Simulation summary

formula	space group	system	expt.	functional	calculated band gap [eV]
SrCaIrGaO6	Cm	-	-	DFT-LDA	0.00
Ba2NiN2	No. 139	-	-	HSE06 hybrid DFT	1.46
ZrPdNiSn (1 1 0)	No. 216	t_film = 6.8 Å	-	DFT-LDA	0.00
Hf2PtNiSi2	No. 160	-	-	HSE06 hybrid DFT	1.19
YAgAl4Ge2	No. 166	-	-	HISS	0.00
Al2SiTe	No. 122	-	-	DD-r²SCANH	1.65
tin selenide	-	(110) thin film, thickness of about 8 Å, with substitution of the outermost Se by S	-	HSE03	1.01
BaAu2GaSi (1 0 0)	No. 129	t_film = 4.5 Å	-	DFT (PBEsol)	0.00
gallium monoxide (0 0 1)	No. 92	t_film = 6.7 Å	-	vdW-DF	0.00
wolframite-type scandium niobate (1 1 0)	No. 13	t_film = 11.0 Å	ScNbO4 (P2/c): optical gap = 4.8 eV (from a fit with excitons, not a Tauc plot, at room temperature, by diffuse reflectance, on a powder)	DFT (PBEsol)	2.97
ordered MgGe0.5Si0.5O3	No. 9	-	-	HSE06@PBE	5.35
BiSb3S2Te4	No. 6	two-dimensional crystal, layer number N = 1	-	HSE06+D3	1.22
Fe7Co2 (0001)	No. 164	t_film = 21.8 Å	-	HSE06 hybrid DFT	0.00
Ti4AuC2As (11-20)	No. 187	t_film = 4.6 Å	-	HSE06 hybrid DFT	0.00
Ru2PtNi (11-20)	No. 160	t_film = 5.3 Å	-	SOGGA	0.00
Ta2WMo2 (0 1 0)	No. 42	t_film = 9.1 Å	-	HSE06 hybrid DFT	0.00